* Zn6AgPt (space group P-6m2, no. 187): MS0 formation energy -0.20 eV per atom
* ScAlN2 (space group R-3m), -1.6% uniaxial strain along [11-20]: SCAN+rVV10 volume 9.7 Å³ per atom
* Mo8Ta (space group I4/mmm, no. 139), +2.25% [001]/[100] shear strain: GGA-PBEsol density of states within about 0.2 eV of the Fermi level 0.519 states/eV per atom, energy relative to the unstrained cell 2.465 meV/atom, shear stress 2.325 GPa
* delafossite CuInO2 (space group R-3m), -1.5% uniaxial strain along [11-20]: GGA-PBEsol volume 13.5 Å³ per atom [experimental value: unstrained CuInO2 (R-3m): volume = 13.60 Å³/atom (diffraction)]
* delta-TaNO, -0.75% isotropic strain within the (001) plane: r²SCAN volume 13.0 Å³ per atom [experimental value: unstrained TaNO (P21/c): volume = 10.66 Å³/atom (diffraction)]
* In2NiAgAu2 (space group C2, no. 5), +2% isotropic strain within the (010) plane: r²SCAN lattice constant a 9.168 Å, lattice constant b 5.191 Å, lattice constant c 5.428 Å, density 11.78 g/cm³, mean distance to the nearest neighbour 2.654 Å, shortest distance from Au to its first shell of neighbours 2.610 Å
* BaSm2O3 (space group P-3m1): r²SCAN-L density of states within about 0.2 eV of the Fermi level 1.345 states/eV per atom, spin polarisation near the Fermi level 88.48 %, largest spin moment on one atom 5.381 μB
* ScTi5 (space group P-62m), on the lattice of ScZr5: r²SCAN (remark: without LO-TO splitting) highest zone-center phonon frequency 195 cm⁻¹